Calculated properties

Al2Ga2As3Sb (P3m1)
functional: r²SCAN
polycrystalline shear wave velocity: 3.000 km s⁻¹
Debye temperature from elastic constants: 342.3 K

Ca4N2Se (Cmcm), at 15 GPa
functional: SevenNet-0 (machine-learned potential)
cell volume per atom: 16.7 Å^3/atom

CoPd7B4 (Amm2)
functional: GGA-PBEsol
magnetization M: 0.03 μB/atom

Mn-Fe-Co-Ni compound MnFeCo2Ni (Fmm2), -1.2% (001) biaxial strain
functional: vdW-DF2
electronic density of states near the Fermi level (within about 0.2 eV): 1.532 states/eV per atom
spin polarization near the Fermi level: -20.41 %
maximum local spin moment: 2.048 μ_B

InTlNi4Hf4Sb2 (I-4)
functional: PET-OMat-S+D3(BJ) (machine-learned potential)
bulk modulus B: 135 GPa

tetragonal barium zirconium sulfide
functional: r²SCAN
Voigt–Reuss–Hill shear modulus: 35.82 GPa
Hill-averaged Young's modulus: 92.82 GPa
elastic stiffness c11: 116.2 GPa
elastic stiffness c12: 46.14 GPa
elastic stiffness c13: 52.30 GPa
experimental value: BaZrS3 (Pnma): Young's modulus 84.2 GPa (single crystal, nanoindentation)

HfLi2SSe2 (C2/m)
functional: GGA-PBEsol
ΔEf: -1.32 eV/atom

BaSnAs (barium tin arsenide) (P21/m)
functional: TM
remark: doubtful
electronic density of states near the Fermi level (within about 0.2 eV): 0.523 states/eV per atom

PdNi3 (Imm2), spins ferromagnetic
functional: DFT-LDA
electronic density of states near the Fermi level (within about 0.4 eV): 1.714 states/eV per atom
spin polarization near the Fermi level: -59.61 %
maximum local spin moment: 0.689 μ_B

CuVO3 (copper vanadium oxide) (Im-3), -0.8% (111) biaxial strain
functional: r²SCAN
electronic density of states near the Fermi level (within about 0.4 eV): 0.489 states/eV per atom
E_strained − E_unstrained: 1.555 meV atom⁻¹
average in-plane normal stress (+ tensile, − compressive): -3.048 GPa

HfGeSi2O8 (Pm)
functional: HSE
remark: doubtful: it includes the strain energy of another functional's geometry
ΔEf: -2.64 eV/atom

Cu6TaVTe8 (copper tantalum vanadium telluride) (P-4m2)
functional: MACE-MPA-0 (machine-learned potential)
ΔEf: -0.28 eV/atom

CuV3O8 (C2/m), +0.5% biaxial strain in the (010) plane
functional: r²SCAN
remark: doubtful
cell parameter a: 8.275 Å
lattice parameter b: 5.528 Å
c-axis length: 6.391 Å
volumetric mass density: 3.920 g/cm^3
⟨dNN⟩: 1.734 Å
minimum distance from Cu to its nearest neighbors: 1.889 Å

MgCdHg2Se4 (P-1)
functional: GGA-PBEsol
CBM effective mass: 0.38 m₀

Ag-Cu compound AgCu2 (Cmcm)
functional: AM05
electronic density of states near the Fermi level (within about 0.2 eV): 0.312 states/eV per atom

La12PdAuIn4 (P-62m)
functional: BEEF-vdW
cell volume per atom: 32.6 Å^3/atom

C18H4I4N4S4 (P-1), at 2 GPa
functional: DFT-LDA
calculated minimum direct band gap: 1.227 eV

Hg3PbS2Se2 (Cmm2)
functional: revM11
calculated VBM–CBM gap: 5.08 eV

T′-lanthanum cuprate (I4/mmm), -0.8% (100) biaxial strain
functional: r²SCAN
electronic density of states near the Fermi level (within about 0.2 eV): 0.110 states/eV per atom
E_strained − E_unstrained: 1.324 meV atom⁻¹
average in-plane normal stress (+ tensile, − compressive): -1.696 GPa

Co2Cu2NiAg (Amm2)
functional: GGA-PBEsol
electronic density of states near the Fermi level (within about 0.2 eV): 1.233 states/eV per atom
spin polarization near the Fermi level: -72.43 %
maximum local spin moment: 1.710 μ_B

BaCaSn2O6 (barium calcium tin oxide) (P4/mmm)
functional: rigid-ion Morse (force field)
wavenumber of the lowest-lying optical phonon at the Brillouin zone centre (negative if imaginary): -42.29 cm⁻¹

Zr4Co5Ag3Sn4 (P-43m)
functional: HSE
remark: doubtful
magnetization M: 0.50 μB/atom

La-Au-Ag-Ga compound La4AuAg2Ga (R-3m)
functional: r²SCAN
electronic density of states near the Fermi level (within about 0.2 eV): 0.806 states/eV per atom

Mo2S2SeTe (P3m1), -1% (0001) biaxial strain
functional: rev-vdW-DF2
wavenumber of the lowest-lying optical phonon at the Brillouin zone centre (negative if imaginary): 28.58 cm⁻¹

NbHfSrNaO6 (F-43m), +2% (001) biaxial strain
functional: PBE0@PBE
calculated VBM–CBM gap: 4.99 eV

Fr2AsOF5 (I4mm), -1.6% strain applied along the [110] axis
functional: HSE
calculated minimum direct band gap: 5.266 eV

manganese titanate (Pnma)
functional: GGA-PBEsol
remark: not the ground state
cell volume per atom: 10.1 Å^3/atom
experimental value: MnTiO3 (R-3): volume 10.89 Å³/atom (diffraction)

Mo-Ag-Au compound Mo16AgAu (C2/m), -1.6% strain applied along the [100] axis
functional: PET-MAD-S 1.6 (machine-learned potential)
cell volume per atom: 16.0 Å^3/atom

In3AgAu2Y2Ca (Cm)
functional: HSE
remark: doubtful: it includes the strain energy of another functional's geometry
ΔEf: -0.71 eV/atom

ScHf2TaC4 (scandium hafnium tantalum carbide) (P2/m)
functional: PET-OMAD-S (machine-learned potential)
ΔEf: -0.87 eV/atom

K3In2Br5 (potassium indium bromide) (I4/mmm)
functional: MS0
calculated VBM–CBM gap: 2.10 eV

Np2Te5 (neptunium telluride) (P42/nmc)
functional: HISS
remark: doubtful: the k-mesh, or the interpolation on it, may be too coarse
magnetization M: 1.14 μB/atom